First-principles data

We ran PBE on cubic HgTe (F-43m, cubic) (4 GPa) (remark: without LO-TO splitting) and found that its top optical phonon is 121 cm-1. As measured, HgTe (zinc blende, F-43m) has a highest zone-centre phonon of 116 cm⁻¹ (film, 1.5 K, resonant Raman scattering).
We ran PBE+D3(BJ) on monoclinic ordered WSe1.75S0.25 (Cm, monoclinic) ((001) biaxial strain, ε = -2%) and found that its lattice constant a is 25.55 Å, its lattice constant b is 3.199 Å, its lattice constant c is 5.679 Å, its density is 9.661 g/cm³, its mean distance to the nearest neighbour is 2.493 Å and its shortest distance from S to its first shell of neighbours is 2.405 Å.
When zinc blende GaSb (+1.6% axial strain in the [001] direction) is calculated with PBE+D3, the energy relative to the unstrained cell is 1.238 meV/atom and the uniaxial stress, positive in tension is 0.886 GPa.
We ran PBE on monoclinic Zn3STe2 (Cm, monoclinic) ((010) biaxial strain, ε = +1.5%) and found that its lattice constant a is 7.362 Å, its lattice constant b is 12.45 Å, its lattice constant c is 7.361 Å, its density is 5.043 g/cm³, its mean distance to the nearest neighbour is 2.500 Å and its shortest distance from Te to its first shell of neighbours is 2.606 Å.
We ran SevenNet-0+D3(BJ) (machine-learned potential) on rhombohedral PbBi2ZrO6 (R3, rhombohedral) (R3 atomic arrangement with 20% mixed pairs) and found that its energy relative to the R3 order with 100% unlike pairs is 12.01 meV/atom.
We ran PET-MAD-S 1.6 (machine-learned potential) on AuGaS3 (Cc) and found that its lowest optical phonon at the zone centre (negative if imaginary) is 78.82 cm⁻¹.
We ran PET-OMat-S (machine-learned potential) on NiAs-type NiS (biaxially strained by +2.4% in the (0001) plane, cell otherwise fixed) and found that its lowest optical phonon at the zone centre (negative if imaginary) is 77.92 cm⁻¹.
When karelianite (V2O3) is calculated with PBEsol+U, the largest spin moment on one atom is 1.840 μB. Experimentally, it has an ordered moment of 1.2 μB (for V).
When rock salt NiO is calculated with PBE+U (remark: not the ground state), the net moment is 1.00 μB/atom.
When cubic HgFeAl4Se8 (F-43m, cubic) ((001) biaxial strain, ε = +1.5%) is calculated with PBEsol, the largest spin moment on one atom is 3.244 μB, the energy relative to the unstrained cell is 2.209 meV/atom and the mean in-plane stress, positive in tension is 1.098 GPa.
We ran PBEsol on dolomite (CaMgC2O6) and found that its lowest optical phonon at the zone centre (negative if imaginary) is 150.6 cm⁻¹, its mean electronic relative permittivity is 2.808, its long-wavelength refractive index (mean over directions) is 1.676 and its birefringence (extraordinary less ordinary index) is -0.190. As measured, CaMgC2O6 (R-3) has a refractive index of 1.62 (dolomite, single average value for birefringent mineral powder) and a size of the birefringence of 0.179 (dolomite, single crystal, at 589 nm, maximum birefringence).
We ran PBEsol on cubic ErVO3 (Pm-3m, cubic) (remark: doubtful) and found that its net moment is 0.47 μB/atom.